Simulation summary

- Cd2Hg2Zn4P4BrCl3 (Fmm2): PBEsol E_f -0.41 eV/atom
- BaMoAs2O8 (C2/m, no. 12): MS2 (remark: doubtful: it includes the strain energy of another functional's geometry) E_f -1.88 eV/atom
- SnSeS (Imma, no. 74): PET-OMat-S (machine-learned potential) E_f -0.36 eV/atom
- MnP-type PtGe (Pnma): PBEsol (remark: doubtful: it includes the strain energy of another functional's geometry) E_f -0.50 eV/atom [experiment: formation enthalpy -90.79 kJ/mol, or -0.4705 eV/atom (direct synthesis calorimetry)]
- PtPdSi (P-62m, no. 189): PBE E_f -0.71 eV/atom
- GeSiO4 (P-42_1m, no. 113): LDA (remark: doubtful: it includes the strain energy of another functional's geometry) E_f -2.57 eV/atom
- Hg4ZnTe5 (R3m, no. 160): PBEsol E_f -0.18 eV/atom
- YH3O3 (P6_3/m, no. 176): MACE-MPA-0 (machine-learned potential) E_f -2.10 eV/atom [experiment: formation enthalpy -1413 kJ/mol (298 K)]
- SnZnSe2 (R3m), sheet, 1 layer: PBE (remark: doubtful: it includes the strain energy of another functional's geometry) E_f -0.43 eV/atom
- InTe (C2/m): r²SCAN+rVV10 (remark: doubtful: it includes the strain energy of another functional's geometry) E_f -0.40 eV/atom [experiment: InTe (I4/mcm): formation enthalpy -71.2 kJ/mol (298.15 K, direct synthesis in a calorimetric bomb)]
- Mn2Fe3 (C2/m, no. 12): LDA E_f -0.08 eV/atom
- ZrS2 (zirconium disulfide) (Pca2_1, no. 29): PBEsol E_f -1.55 eV/atom [experiment: ZrS2 (hexagonal, P-3m1): formation enthalpy -577.4 kJ/mol (298 K)]
- N-phase sodium niobate: WC E_f -2.59 eV/atom [experiment: NaNbO3 (Pbcm): formation enthalpy -1315.9 kJ/mol (298 K)]
- ε-Au3In: PBE (remark: doubtful: it includes the strain energy of another functional's geometry) E_f -0.10 eV/atom
- TiBr3 (R-3), sheet, 1 layer: MACE-MPA-0 (machine-learned potential) (remark: doubtful: it includes the strain energy of another functional's geometry) E_f -1.40 eV/atom
- Al2NP (P3m1, no. 156): LAK (remark: doubtful: it includes the strain energy of another functional's geometry) E_f -0.79 eV/atom
- rutile iridium oxide: rVV10 (remark: doubtful: it includes the strain energy of another functional's geometry) E_f -1.00 eV/atom [experiment: formation enthalpy -249.4 kJ/mol (tetragonal, 298 K)]
- NaCl-type lutetium monosulfide: PET-OMAD-S (machine-learned potential) E_f -1.79 eV/atom [experiment: formation enthalpy -416.6 kJ/mol (powder, 298 K, Knudsen effusion mass spectrometry with Gibbs-Duhem integration)]
- Rb2KScH6 (Fm-3m, no. 225): PBE E_f -0.28 eV/atom
- zinc-blende cadmium sulfide (F-43m, no. 216): LDA (remark: doubtful: it includes the strain energy of another functional's geometry) E_f -0.65 eV/atom [experiment: formation enthalpy -148 kJ/mol (give or take 0.022, at 298 K, by oxide melt solution calorimetry)]
- Na2SiO3 (sodium metasilicate) (Cmc2_1, no. 36): PBE E_f -2.34 eV/atom [experiment: formation enthalpy -1554.9 kJ/mol (298 K)]
- rutile-type silica: MACE-MPA-0 (machine-learned potential) E_f -2.78 eV/atom [experiment: formation enthalpy -874.4 kJ/mol (stishovite, 298 K)]
- Sc3Al2N5 (Immm, no. 71): r2SCAN (remark: doubtful: it includes the strain energy of another functional's geometry) E_f -1.78 eV/atom
- Sr2HfZrS2O4 (I4/m, no. 87): LDA E_f -3.02 eV/atom